{"formula": "Fe2Pd3Pt3", "sg": "Fmmm", "xc": "SevenNet-l3i5 (machine-learned potential)", "remark": "not the ground state", "formation energy from the elements [eV per atom]": -0.2}
{"formula": "Ge2BiSb3Te8", "sg": "Pm", "xc": "optB88-vdW", "remark": "doubtful: it includes the strain energy of another functional's geometry", "energy of mixing ΔE_mix (reference states: GeBi2Te4 and GeSb2Te4, both in space group R-3m) [meV/atom]": 0.064}
{"formula": "In4Al3P6As", "sg": "R3m", "case": "Ge_In defect (site 1 of 4), 1-in-12 replacement", "xc": "DFT (r2SCAN)", "lattice parameter a [Å]": 4.051, "lattice parameter c [Å]": 69.95, "average nearest-neighbor distance at the 4-coordinate dopant site [Å]": 2.463, "relative variation of the volume per atom [%]": -0.526}
{"formula": "delta-chromium", "case": "Y_Cr defect (12-fold site), 1-in-32 replacement", "xc": "OFR2", "ΔE_sub [eV]": 4.5}
{"formula": "Hf2Au3(1 0 0) surface", "sg": "P4/nmm", "case": "3.5 Å thick film", "xc": "TM", "DOS within ~0.2 eV of E_F [states/eV per atom]": 0.886}
{"formula": "TiZr2TaSe8", "sg": "P2/m", "xc": "r2SCAN+D3(BJ)", "formation energy from the elements [eV per atom]": -1.3}
{"formula": "AgBS2", "sg": "R3c", "case": "K substituting for Ag, 1 in 6", "xc": "DFT (PBEsol)", "strong optical absorption onset E_onset at 10 μm⁻¹ [eV]": 2.212, "power reflection coefficient at 589 nm [%]": 26.23, "n at 589 nm": 3.067, "extinction coefficient κ (λ = 589 nm)": 0.299, "n at 193 nm": 2.132, "extinction coefficient κ (λ = 193 nm)": 1.262}
{"formula": "MgTmSn", "sg": "I4/mmm", "xc": "DFT (PBEsol)", "DOS within ~0.2 eV of E_F [states/eV per atom]": 3.758, "spin polarization near the Fermi level [%]": -86.14, "maximum site-projected spin moment [Bohr magnetons]": 1.366, "lab value": "ordered moment 6.73 μB (for Tm, 2 K, neutron powder diffraction)"}
{"formula": "ordered Si0.5Sn0.375Ge0.125", "sg": "P-43m", "case": "neutral Si_Ge defect, 32 atoms per supercell, pure elements as reference", "xc": "DFT (PBEsol)", "defect formation enthalpy ΔH_f [eV]": 0.0}
{"formula": "L21 HfNi2Al", "xc": "DFT (r2SCAN)", "calculated E_gap [eV]": 0.0, "lab value": "band gap 0 eV (a metal, no gap)"}
{"formula": "RuPt2(0 0 1) surface", "sg": "I4/mmm", "case": "11.7 Å thick film", "xc": "PBEsol+DMFT", "maximum long-time d-shell magnetic moment in the paramagnetic phase [Bohr magnetons]": 0.282, "largest equal-time local magnetic moment of any d shell [Bohr magnetons]": 1.614, "QP mass enhancement": 1.158}
{"formula": "IrRh2Al4", "sg": "Cmmm", "xc": "DFT (LDA)", "cell volume per atom [Å3/atom]": 14}
{"formula": "Y7Rh3", "sg": "P6_3mc", "case": "Lu_Y defect (site 1 of 3), 1-in-28 replacement", "xc": "hybrid DFT (HSE06)", "DOS within ~0.4 eV of E_F [states/eV per atom]": 0.835}
{"formula": "3C-SiC", "sg": "F-43m", "case": "Br substituting for C, 6.25% Br", "xc": "MS-B86bl", "remark": "doubtful", "total spin moment m_s of the cell [Bohr magnetons]": 0.217, "maximum site-projected spin moment [Bohr magnetons]": 0.002}
{"formula": "MgPt3", "sg": "Pm-3m", "case": "neutral V_Mg defect, 32-atom supercell", "xc": "DFT (r2SCAN)", "DOS within ~0.4 eV of E_F [states/eV per atom]": 0.763}
{"formula": "Y3Se2", "sg": "R-3c", "case": "(10-11) surface, 5.7 Å film", "xc": "r2SCAN+D3(BJ)-ATM", "γ_surf [J/m2]": 0.9}
{"formula": "Ba7Tl12Zn2S14", "sg": "P1", "case": "two widely spaced dopants", "xc": "HISS", "calculated max. energy gap near E_F [eV]": 1.611, "calculated E_gap (HOMO-LUMO) [eV]": 1.611}
{"formula": "Ti2MoC3", "sg": "Pnma", "case": "Ta_Ti defect (site 1 of 2), 1-in-16 replacement", "xc": "DFT (PBEsol)", "DOS within ~0.4 eV of E_F [states/eV per atom]": 0.351}
{"formula": "WTi5C4Si2", "sg": "P3m1", "case": "Ge_Si defect (next to 6 Ti), 1-in-8 replacement", "xc": "PBEsol+DMFT", "maximum long-time d-shell magnetic moment in the paramagnetic phase [Bohr magnetons]": 0.080, "largest equal-time local magnetic moment of any d shell [Bohr magnetons]": 1.543}
{"formula": "MgCuAgTiS4", "sg": "I-4", "xc": "HLE17", "electron effective mass m* [m_0]": 1.31}
{"formula": "K2AgAs", "sg": "Cmcm", "xc": "optB88-vdW", "calculated max. energy gap near E_F [eV]": 1.143, "calculated E_gap (HOMO-LUMO) [eV]": 1.143}
{"formula": "V2CS2", "sg": "P-3m1", "case": "neutral S_C defect, 35 atoms per supercell, pure elements as reference", "xc": "DFT (r2SCAN)", "remark": "doubtful: it includes the strain energy of another functional's geometry", "defect formation enthalpy ΔH_f [eV]": 0.9}
{"formula": "Nb2Te3(1 1 0) surface", "sg": "P2_1/m", "case": "9.5 Å thick film", "xc": "DFT (PBEsol)", "γ_surf [J/m2]": 1.1}
{"formula": "Pd2In(1 0 0) surface", "sg": "Pnma", "case": "8.4 Å thick film", "xc": "DFT (PBEsol)", "γ_surf [J/m2]": 1.4}